First-principles data

Nb3W2Mo2 (R-3m) by GGA-PBEsol → bulk modulus 251 GPa
LuScGa4S8 (C2/m, no. 12) by HSE → volume 21 Å³ per atom
Au2Br3Cl (Pm, no. 6), at 8 GPa by r2SCAN+rVV10 → density of states within about 0.2 eV of the Fermi level 0.473 states/eV per atom
WRh (P4/mmm, no. 123) by sX-LDA → density of states within about 0.2 eV of the Fermi level 0.400 states/eV per atom, mean Fermi velocity 9.174 10⁵ m/s
ZrCr2SiC4 (P3m1), on the lattice of TiCr2SiC4 by GGA-PBEsol → lowest optical phonon at the zone centre (negative if imaginary) 77.71 cm⁻¹
Na2Te (P4/nmm) by GGA-PBEsol → volume 29 Å³ per atom; vs experiment: Na2Te (Fm-3m): volume 32.42 Å³/atom (diffraction)
CuSc4C2S (P-6m2, no. 187) by vdW-DF-cx (remark: doubtful: it includes the strain energy of another functional's geometry) → formation energy -0.9 eV per atom
MgCdS2 (P3m1, no. 156) by HSE → calculated smallest direct gap 2.865 eV
TiNb2Si6 (C222) by PET-MAD-S 1.6 (machine-learned potential) → shear modulus (Hill average) 136.9 GPa, Young's modulus (Hill average) 317.0 GPa, Poisson's ratio (Hill average) 0.158, longitudinal speed of sound in a polycrystal 8.052 km/s, transverse speed of sound in a polycrystal 5.134 km/s, elastic Debye temperature 692.4 K
MgZrCo (Cmcm, no. 63), at 3 GPa by LDA → density of states within about 0.2 eV of the Fermi level 0.618 states/eV per atom
Ta4Pt (C2/m, no. 12) by HSE → calculated band gap 0.0 eV
YAgTeSe (Cmm2, no. 35) by r²SCAN → hole mass (harmonic mean over directions) 0.485 m_e, highest zone-centre vibration of the computed cell 183.4 cm⁻¹, energy of mixing from YAgSe2 and YAgTe2 in the P-421m structure 10.69 meV/atom
Al3NPAs (Imm2, no. 44) by GGA-PBEsol → shear modulus (Hill average) 50.31 GPa, Young's modulus (Hill average) 129.6 GPa, Poisson's ratio (Hill average) 0.288, Vickers hardness (empirical estimate) 7.596 GPa, longitudinal speed of sound in a polycrystal 7.197 km/s
Cd3HgZn2S6 (P3m1, no. 156) by GGA-PBEsol → elastic constant C13 46.57 GPa, elastic constant C33 114.8 GPa, elastic constant C44 17.88 GPa, Poisson's ratio (Hill average) 0.356, longitudinal speed of sound in a polycrystal 4.209 km/s, transverse speed of sound in a polycrystal 1.988 km/s
Mg5ZnS2Te4 (Cm, no. 8) by PET-OMat-S+D3(BJ) (machine-learned potential) → shear modulus (Hill average) 14.89 GPa, Young's modulus (Hill average) 40.14 GPa, highest zone-centre vibration of the computed cell 347.8 cm⁻¹, energy of mixing from Zn3STe2 and Mg3STe2 in the Imm2 structure 19.80 meV/atom, Poisson's ratio (Hill average) 0.348, longitudinal speed of sound in a polycrystal 4.138 km/s
TaTiCN (Pmm2, no. 25) by PET-OMat-S (machine-learned potential) → lowest optical phonon at the zone centre (negative if imaginary) 144.6 cm⁻¹
HfTiSi2S8 (I-4m2), -2.25% uniaxial strain along [100] by GGA-PBEsol → energy relative to the unstrained cell 4.610 meV/atom, uniaxial stress, positive in tension -3.443 GPa
HfZrGe2O8 (I-4m2) by GGA-PBEsol → hole mass (harmonic mean over directions) 2.360 m_e, shear modulus (Hill average) 87.03 GPa, Young's modulus (Hill average) 229.3 GPa, elastic constant C11 364.7 GPa, elastic constant C12 80.15 GPa
Gd3YIr6Ga2 (R3m, no. 160) by r²SCAN → density of states within about 0.4 eV of the Fermi level 0.571 states/eV per atom, spin polarisation near the Fermi level 5.84 %, highest zone-centre vibration of the computed cell 265.9 cm⁻¹, largest spin moment on one atom 7.124 μB, energy of mixing from Y2Ir3Ga and Gd2Ir3Ga in the R-3m structure 1.151 meV/atom
zinc gallium selenide (I-42m, no. 121), using the ZnIn2Se4 cell parameters by LC-ωPBE → calculated smallest direct gap 5.963 eV; vs experiment: unstrained ZnGa2Se4 (defective stannite, I-42m): band gap 2.44 eV (single crystal, 0 K, temperature-dependent optical absorption)
NbWRu6Si4 (I4/mmm, no. 139), at 2 GPa by GGA-PBEsol (remark: without LO-TO splitting) → highest zone-center phonon 423 cm⁻¹
LuCoPO (P4/nmm, no. 129), +1.5% (001) biaxial strain, out-of-plane dimension fixed by r²SCAN → lowest optical phonon at the zone centre (negative if imaginary) 55.31 cm⁻¹
In4NAs3 (Amm2), -2.25% biaxial strain in the (001) plane, other dimensions held by v2-sregTM → density of states within about 0.2 eV of the Fermi level 0.139 states/eV per atom
SnSi3 (Cmcm), -0.75% biaxial strain in the (100) plane by SevenNet-l3i5 (machine-learned potential) → energy relative to the unstrained cell 0.947 meV/atom, mean in-plane stress, positive in tension -0.852 GPa